Computed values

Calculations on TaV6 (space group I4/mmm) with PET-MAD-S 1.6 (machine-learned potential) (remark: without LO-TO splitting) yield a top zone-centre optical mode of 243 cm-1.

With HSE06, we obtain for Ag2IrBr6 (space group Fm-3m) a theoretical energy band gap of 0.00 eV.

With LDA, we obtain for ScAl6GaN8 (space group P3m1) a directional harmonic mean hole mass ⟨1/mh*⟩⁻¹ of 0.829 m_e.

With PET-OMat-S (machine-learned potential), we obtain for TaAuCu (space group P4/nmm) a frequency of the lowest Γ-point optical mode (negative values denote imaginary frequencies) of 35.50 cm-1.

Calculations on Ga5N4Sb (space group R3m) (+1% biaxial strain in the (0001) plane, other dimensions held) with r2SCAN+rVV10 yield an average DOS within approximately ±0.2 eV of the Fermi level of 0.123 states/eV per atom, a strain energy of 2.833 meV per atom and a ⟨σ∥⟩ (tension positive) of 3.274 GPa.

Calculations on Y3Cu4Al2 (space group C2/m) with LDA yield a frequency of the lowest Γ-point optical mode (negative values denote imaginary frequencies) of 79.90 cm-1.

Calculations on Na2BiFeO4 (space group P2/m) with MACE-MPA-0 (machine-learned potential) yield an elastic-constant Debye temperature TD of 403.1 K.

Calculations on ordered Sr0.5Ca0.5Te2 (space group P4/nbm) with HSE06 yield a theoretical energy band gap of 0.80 eV.

Calculations on Sr2IrGa2 (space group C2/m) with MACE-MPA-0 (machine-learned potential) yield a compression modulus of 38 GPa.

With PET-MAD-S 1.6 (machine-learned potential), we obtain for C14H18Br2At2N2 (space group P-1) (+0.75% uniaxial strain along [100]) a strain energy of 0.012 meV per atom and a uniaxial normal stress (compression negative) of 0.030 GPa.

Calculations on Y2RePt3Si4 (space group P-4m2) (+3% biaxial strain in the (001) plane) with HISS yield a theoretical energy band gap of 0.00 eV.

With WC, we obtain for Cd2ZnS2Se (space group P3m1) a directional harmonic mean hole mass ⟨1/mh*⟩⁻¹ of 0.235 m_e.

In experiments on Sb (R-3m), the volume is 30.21 Å³/atom (299 K, diffraction). With SevenNet-l3i5 (machine-learned potential), we obtain for bcc Sb an atomic volume of 27.4 Å³/atom.

Calculations on LaZn4Ga2 (space group Cmmm) (at 5 GPa) with LDA yield an average DOS within approximately ±0.2 eV of the Fermi level of 0.313 states/eV per atom.

Calculations on K2Li2TiSe4 (space group C222) with LDA (remark: doubtful: it includes the strain energy of another functional's geometry) yield an enthalpy of formation of -1.25 eV/atom.

With vdW-DF3-opt2, we obtain for Cu2BiInSe4 (space group I-42m) an effective mass of electrons of 0.64 m_e.

With MACE-MPA-0 (machine-learned potential), we obtain for NaAgTlPO4 (space group I-4) an atomic volume of 15.6 Å³/atom.

With PBEsol, we obtain for Sn3CuNi2 (space group R-3c) (on the lattice of Sn3CuAg2) an elastic tensor component C33 of 64.53 GPa, an elastic tensor component C44 of 29.92 GPa, an isotropic Poisson ratio (VRH) of 0.190, a longitudinal acoustic velocity (polycrystalline average) of 3.035 km s⁻¹, a transverse sound velocity vt of the polycrystalline aggregate of 1.878 km s⁻¹ and an elastic-constant Debye temperature TD of 223.0 K.

Calculations on Cd2Zn5Te7 (space group R3m) (+1% biaxial strain in the (0001) plane) with PBEsol yield an atomic volume of 30.1 Å³/atom.

With HSE06, we obtain for Cd6HgS7 (space group R3m) (remark: doubtful: it includes the strain energy of another functional's geometry) an enthalpy of formation of -0.67 eV/atom.

Calculations on FePtNi4 (space group Cmmm) (+4.5% biaxial strain in the (100) plane) with OFR2 yield a net spin moment of 1.03 Bohr magnetons per atom.

Calculations on Fe5Co6Ga (space group Immm) with MACE-MPA-0 (machine-learned potential) yield an enthalpy of formation of -0.11 eV/atom.

Calculations on BaPb2 (space group P6/mmm) with PET-OMat-S (machine-learned potential) yield an atomic volume of 40.5 Å³/atom.

Calculations on WSn2S6 (space group C2/m) (+1% uniaxial strain along [010]) with rev-vdW-DF2 yield an atomic volume of 22.5 Å³/atom.